Computed values

When LaZn (Pm-3m) is measured, a = 3.76 Å (diffraction). DFT (r2SCAN) gives CsCl-type LaZn in Pm-3m, No. 221 a lattice constant a of 3.753 Å.
DFT-PBEsol predicts that ScInN₂ in P2/m, No. 10 has a lattice constant a of 5.576 Å, a lattice constant b of 3.232 Å, a lattice constant c of 10.66 Å and a β of the conventional cell of 99.76 °.
DFT-PBE gives Sb substituting for Se (site 3 of 3) in a sheet of As2Se3 (1 in 18) a lattice constant a of 3.752 Å, a lattice constant b of 9.725 Å, a height between the outermost atoms of 5.902 Å, a mean distance from the doped site to its 3 nearest neighbours of 2.749 Å and a change in area per atom of -0.555 %.
PBE+D3(BJ) gives NbW₃Se₂S₂Te₄ in Pm, No. 6 a lattice constant a of 5.872 Å, a lattice constant b of 3.369 Å, a lattice constant c of 13.19 Å and a β of the conventional cell of 90.61 °.